Calculated properties

Formula; Symmetry; System; Functional; Remark; Result; observed
MnCr2SnO6; R3; -; BEEF-vdW; doubtful: it includes the strain energy of another functional's geometry; ΔE_f -1.8 eV per atom; -
PuGa2; P6/mmm; -; r²SCAN; "doubtful; without LO-TO splitting"; top zone-centre optical mode 221 cm⁻¹; -
FeAu2In; Pmmm; -1.5% uniaxial strain along [100]; GGA-PBEsol; -; atomic volume 17 Å^3/atom; -
indium bismuthide; P4/nmm; -1% uniaxial strain along [110]; MACE-MPA-0 (machine-learned potential); doubtful: it relaxed to a cell whose proportions differ from the given one's by over 8%; "ΔE vs. the undeformed cell 0.249 meV atom⁻¹; uniaxial tensile stress (negative in compression) -0.249 GPa"; -
Zn6InO8; Fm-3m; -; MACE-MPA-0 (machine-learned potential); without LO-TO splitting; top zone-centre optical mode 482 cm⁻¹; -
Fe3MnSi4; R3; -; r²SCAN; -; "density ρ 6.251 g/cm³; average nearest-neighbour interatomic distance 2.272 angstrom; unit-cell parameter a 6.284 angstrom; lattice parameter c 7.804 angstrom; mean bond length between the Mn site and its 13 nearest neighbours 2.557 angstrom"; -
Ta5Ru; C2/m; -1% biaxial strain in the (001) plane; MACE-MPA-0 (machine-learned potential); -; "ΔE vs. the undeformed cell 4.186 meV atom⁻¹; average of the two in-plane principal stresses (tension taken as positive) -3.932 GPa"; -
Eu2O2Se; P-3m1; +3% uniaxial strain along [11-20]; GGA-PBEsol; -; magnetic moment per atom 2.4 μB/atom; -
Fr2NiH4; I4/mmm; at 4.5 GPa; r²SCAN; doubtful; hole effective mass (harmonic mean over directions) 6.133 mₑ; -
PdMnO2; R-3m; -; AM05; -; "electronic density of states near the Fermi level (within about 0.2 eV) 0.544 states/eV per atom; average Fermi velocity 2.473 10⁵ m/s; spin polarization near E_F 15.39 %; maximum atom-resolved spin moment 3.060 μ_B"; -
Na2CaBr4; I4/mmm; -; LAK; -; ΔE_f -2.0 eV per atom; -
Li2CaAg2P2; R-3m; -; r²SCAN; -; ΔE_f -0.7 eV per atom; -
Hf4MoGa; P4/mcc; -; OFR2; -; ΔE_f -0.2 eV per atom; -
Sr2MnWO6; P21/c; -; TM; not the ground state; maximum atom-resolved spin moment 4.351 μ_B; ordered moment = 4.54 μB (for Mn, 2.4 K, neutron powder diffraction)
cubic BaNbO3; -; +1% biaxial strain in the (111) plane; PET-MAD-S 1.6 (machine-learned potential); -; "ΔE vs. the undeformed cell 2.493 meV atom⁻¹; average of the two in-plane principal stresses (tension taken as positive) 2.876 GPa"; -
Ge2In2S5; P-3m1; -; rev-vdW-DF2; -; ΔE_f -0.5 eV per atom; -